Calculated properties

According to r²SCAN, a 2D slab of CdCl4Mn (uniaxial strain ε_yy = +2%, y in-plane and ⊥ shortest lattice vector) has an ionization potential (IP) of 6.74 eV.
According to GLLB-SC, O3PbZr in P4mm, no. 99 has a theoretical direct gap E_g,dir of 4.620 eV.
At the GGA-PBEsol level, N5Ti3Zr2 in I4/mmm, no. 139 ((001)-plane biaxial strain: -0.75%) shows a density of electronic states g(E) within roughly 0.2 eV on either side of the Fermi level of 0.401 states/eV per atom, an energy relative to the unstrained structure of 2.464 meV atom⁻¹ and an average in-plane normal stress (+ tensile, − compressive) of -5.209 GPa.
At the GGA-PBEsol level, Sn2GeSiO8 in Pm shows a volume per atom of 10.4 Å^3/atom.
At the PET-OMat-S (machine-learned potential) level, Al2CeLaSn2 in P-6m2, no. 187 shows a stiffness matrix element C44 of 46.75 GPa.
According to GGA-PBE, C5Pb2Sn3 in C2, no. 5 has a mass per unit volume of 7.903 g/cm³, a ⟨d_NN⟩ of 2.223 angstrom, a lattice parameter along the a axis of 11.59 angstrom, a cell parameter along the b axis of 5.189 angstrom, a c-axis length of 8.199 angstrom and an interaxial angle β in the conventional cell of 134.9 deg.
According to SevenNet-0 (machine-learned potential), Ge2HfO8Si in Pm, no. 6 ((001)-plane biaxial strain: -1.6%) has an energy relative to the unstrained structure of 5.348 meV atom⁻¹ and an average in-plane normal stress (+ tensile, − compressive) of -5.309 GPa.
At the PET-OMat-S (machine-learned potential) level, Ga2AsBi in P-4m2 (remark: doubtful: it relaxed to a cell whose proportions differ from the given one's by over 8%) shows a volume per atom of 23.2 Å^3/atom.
At the MACE-MPA-0 (machine-learned potential) level, CSi5Sn2 in Cmm2, no. 35 shows an isotropic shear modulus μ (Hill approximation) of 23.97 GPa, an isotropic Young's modulus in the Voigt–Reuss–Hill (VRH) scheme of 64.13 GPa, a polycrystalline Poisson's ratio ν (Hill average) of 0.338, an estimated Vickers hardness (empirical correlation) of 3.620 GPa, an aggregate compressional wave velocity V_P of 5.006 km s⁻¹ and a polycrystalline shear wave velocity of 2.479 km s⁻¹.
According to PET-MAD-S 1.6 (machine-learned potential), Sb2O3 in P42/mcm has a volume per atom of 14.7 Å^3/atom. When Sb2O3 (Fd-3m) is measured, the volume is 17.17 Å³/atom (diffraction).
According to PBE+D3(BJ), SeZn in P6_222, no. 180 has a lowest optical phonon frequency at Γ (imaginary shown as negative) of 45.61 cm-1.
According to MACE-MPA-0+D3(BJ) (machine-learned potential), AlB2N4Sc in P-42m, no. 111 has a stiffness matrix element C44 of 84.39 GPa, a polycrystalline Poisson's ratio ν (Hill average) of 0.338, an aggregate compressional wave velocity V_P of 10.01 km s⁻¹, a polycrystalline shear wave velocity of 4.952 km s⁻¹ and a Debye temperature from elastic constants of 802.7 K.